When cubic PbRhTiLi in F-43m (ε_[001] = +1%, uniaxial) is calculated with r2SCAN, the lowest zone-centre optic mode frequency (negative when imaginary) is 160.2 cm^-1, the mean high-frequency relative permittivity is 21.26 and the isotropically averaged refractive index n(λ → ∞) is 4.610. When orthorhombic PtRuMoTi in Ama2 is calculated with rev-vdW-DF2 (remark: doubtful: it includes the strain energy of another functional's geometry), the E_f is -0.33 eV atom⁻¹. When tetragonal GaSrN in P4/nmm (ε_[100] = -2%, uniaxial) is calculated with mBEEF, the cell volume per atom is 18.9 A^3/atom. When chalcopyrite CuBSe2 in I-42d is calculated with rVV10, the E_f is -0.08 eV atom⁻¹. We ran PET-MAD-S 1.6 (machine-learned potential) on La3AlO in Pm-3m and found that its lowest zone-centre optic mode frequency (negative when imaginary) is 71.28 cm^-1. We ran PBE0-1/3 on stannite SnHgCu2S4 and found that its cell volume per atom is 21.8 A^3/atom. We ran SCAN+rVV10 on rhombohedral Zn3RuLa2 in R-3m and found that its density of states N(E) averaged over approximately EF ± 0.2 eV is 0.727 states/eV per atom. We ran rVV10 on triclinic In3TlH4O4 in P1 and found that its cell volume per atom is 16.0 A^3/atom. We ran PBEsol+D3(BJ) on CdO in Fm-3m (+2.4% biaxial strain in the (001) plane) and found that its lowest zone-centre optic mode frequency (negative when imaginary) is 206.6 cm^-1. When tetragonal MoNb2Zr in P4/mmm is calculated with PBEsol, the cell volume per atom is 17.9 A^3/atom. We ran WC on monoclinic Cd2CaCs2S4 in C2/m and found that its cell volume per atom is 28.2 A^3/atom. We ran r²SCAN+D3(BJ) on tetragonal ordered Ti0.5Zr1.5Cu in P4mm and found that its density of states N(E) averaged over approximately EF ± 0.4 eV is 0.701 states/eV per atom. We ran HSE06 on Cu2SnSb in P-6m2 and found that its calculated E_gap is 0.00 eV. When hexagonal Pd2HfSi in P63/mmc is calculated with PET-MAD-S 1.6 (machine-learned potential), the E_f is -0.77 eV atom⁻¹. When GaAl3N3As in Cm (at 4 GPa) is calculated with SevenNet-0 (machine-learned potential), the cell volume per atom is 13.3 A^3/atom. We ran OFR2 on orthorhombic Nb4C3N in Fmm2 and found that its density of states N(E) averaged over approximately EF ± 0.4 eV is 0.667 states/eV per atom and its ΔH_mix relative to NbN (P-6m2) and NbC (P-6m2) is -14.46 meV atom⁻¹. We ran MACE-MPA-0 (machine-learned potential) on PrMn2SiGe in Cmcm and found that its shear modulus (VRH average) is 58.41 GPa, its Hill Young's modulus EH is 143.1 GPa, its ω_max(Γ) of the simulation cell is 315.7 cm^-1, its ΔH_mix relative to PrMn2Si2 (I4/mmm) and PrMn2Ge2 (I4/mmm) is 3.296 meV atom⁻¹, its ν (Hill average) is 0.225 and its aggregate compressional wave velocity VP is 4.985 km/s. When K2LiYI6 in Fm-3m is calculated with SevenNet-0 (machine-learned potential), the lowest zone-centre optic mode frequency (negative when imaginary) is -26.72 cm^-1. We ran HSE06 on hexagonal Fe3N in P6322 (remark: doubtful) and found that its cell volume per atom is 11.3 A^3/atom. Experiment gives Fe3N (P6322) a volume of 10.58 Å³/atom (diffraction). When PbSi2Ge3 in Imm2 is calculated with LDA (remark: doubtful: it includes the strain energy of another functional's geometry), the E_f is 0.14 eV atom⁻¹. When rhombohedral ScLi2O6Cl in R-3 is calculated with MACE-MPA-0 (machine-learned potential), the lowest zone-centre optic mode frequency (negative when imaginary) is -185.4 cm^-1. We ran r²SCAN+D3(BJ) on trigonal VTi3Ta2C3 in P3m1 and found that its density of states N(E) averaged over approximately EF ± 0.2 eV is 0.713 states/eV per atom. We ran optB88-vdW on tetragonal WGe2 in I4/mmm (under uniaxial strain of +1% in the [110] direction, other dimensions fixed) and found that its density of states N(E) averaged over approximately EF ± 0.2 eV is 0.326 states/eV per atom, its mean Fermi speed is 4.374 10⁵ m/s, its energy difference ΔE with respect to the unstrained lattice is 1.725 meV atom⁻¹ and its uniaxial stress (+ tensile, − compressive) is 3.328 GPa. We ran PBEsol on zinc-blende GaSb in F-43m and found that its shear modulus (VRH average) is 30.78 GPa, its Hill Young's modulus EH is 77.09 GPa, its elastic modulus C11 is 81.10 GPa, its elastic modulus C12 is 37.21 GPa, its elastic modulus C44 is 38.62 GPa and its ν (Hill average) is 0.252. In the lab, it shows a shear modulus of 34.2 GPa (isotropic average of measured elastic constants), a Young's modulus of 76 GPa (cubic, 298 K), a C11 of 88.5 GPa (ZnS type, single crystal, adiabatic), a C12 of 40.3 GPa (at 298 K, from ultrasonic wave velocities), a C44 of 43.3 GPa (cubic, 298 K) and a Poisson's ratio of 0.31 (zincblende).